[HSE06+D3] CsCl-type YIr: spin magnetic moment of Ir = 0.27 Bohr magnetons
[PBE0] RhGa3 (P42/mnm): enthalpy of formation = -0.60 eV per atom; vs observed: formation enthalpy -179 kJ/mol (by direct synthesis calorimetry)
[DFT (PBEsol)] zinc-blende InAs (F-43m): enthalpy of formation = -0.20 eV per atom; vs observed: formation enthalpy -58.6 kJ/mol (298 K)
[PBE+U] Bi2Fe4O9 (bismuth iron oxide) (Pbam): lattice parameter along the a axis = 8.120 Å, b-axis lattice constant = 8.609 Å, c-axis lattice parameter = 6.117 Å; vs observed: a = 7.94, b = 8.44, c = 6.01 Å (diffraction, on the paper's own axes)
[hybrid DFT (HSE06)] α-ThC2 (C2/c): enthalpy of formation = -0.30 eV per atom; vs observed: formation enthalpy -117.2 kJ/mol (monoclinic, 298 K)
[RPBE] alpha-Al: lattice parameter along the a axis = 4.065 Å; vs observed: a = 4.049 Å (298 K)
[PBE+D3] TlAgTe2 (I-4m2): enthalpy of formation = -0.01 eV per atom; vs observed: formation enthalpy -71.51 kJ/mol (298 K, EMF)
[hybrid DFT (HSE06)] Ti2Ga (P63/mmc): enthalpy of formation = -0.46 eV per atom; vs observed: formation enthalpy -117 kJ/mol (give or take 0.015, by high-temperature direct synthesis calorimetry)
[PBE0] 1T-ZrSe2 (P-3m1) (remark: without LO-TO splitting): highest-frequency Γ mode without LO–TO splitting = 260 cm-1
[RPBE] monoclinic GaTe (C2/m) (remark: it relaxed far from the starting structure; without LO-TO splitting): highest-frequency Γ mode without LO–TO splitting = 262 cm-1; vs observed: highest zone-centre phonon 280 cm⁻¹ (monoclinic layered, 300 K, Raman spectroscopy)
[r2SCAN0] OsGe2 (osmium germanide) (C2/m): calculated E_g = 0.94 eV
[RPBE] rock-salt CaS (Fm-3m): lattice parameter along the a axis = 5.787 Å; vs observed: a = 5.69 Å (cubic)
[vdW-DF-cx] Ru2MnGe (ruthenium manganese germanide) (Fm-3m): lattice parameter along the a axis = 5.940 Å; vs observed: a = 5.985 Å (powder)
[PBE+U] Pb2VO2(SeO3)2Cl (P21): enthalpy of formation = -1.57 eV per atom
[RPA] Heusler Ni2TiGa, r²SCAN-relaxed geometry: atomization energy per atom = 4.50 eV per atom
[r2SCANh] pyrophanite (MnTiO3) (R-3): cell volume per atom = 10.8 Å³ per atom; vs observed: volume 10.89 Å³/atom (diffraction)
[LAK] LuNiC2 (lutetium nickel carbide) (Amm2): lattice parameter along the a axis = 3.489 Å, b-axis lattice constant = 4.488 Å, c-axis lattice parameter = 6.006 Å; vs observed: a = 3.451, b = 4.479, c = 5.986 Å (single crystal, 298 K, single-crystal XRD, on the paper's own axes)
[rev-vdW-DF2] monoclinic Li2ZrO3 (C2/c): enthalpy of formation = -2.90 eV per atom; vs observed: formation enthalpy -1762.3 kJ/mol (298 K)
[revPBE] Ba2GdInSe5 (barium gadolinium indium selenide) (Cmc21): calculated minimum direct band gap = 1.26 eV; vs observed: band gap 2.24 eV (diffuse reflectance)
[DFT (r2SCAN)] La2O2(SO4) (C2/c): calculated minimum direct band gap = 5.49 eV; vs observed: band gap 5.3 eV (monoclinic)
[BLYP] CsSbS2 (P21/c) (remark: it relaxed far from the starting structure): lattice parameter along the a axis = 14.986 Å, b-axis lattice constant = 10.161 Å, c-axis lattice parameter = 7.361 Å, lattice parameter β = 90.67 °; vs observed: a = 7.715, c = 7.059 Å (structure determination, on the paper's own axes)
[CAM-B3LYP] KYbSiS4 (P21), r²SCAN-relaxed geometry: calculated minimum direct band gap = 4.89 eV
[r2SCAN+D3] Ti2SnC MAX phase: lattice parameter along the a axis = 3.145 Å, c-axis lattice parameter = 13.660 Å; vs observed: a = 3.164, c = 13.69 Å (211 MAX phase, hexagonal, powder, 300 K, synchrotron XRD)
[LAK] geikielite (MgTiO3): isotropic shear modulus = 96.3 GPa, polycrystalline Young's modulus E = 245 GPa, ν (polycrystalline) = 0.271, stiffness matrix element C11 = 346 GPa, stiffness matrix element C12 = 141 GPa, stiffness matrix element C13 = 89.4 GPa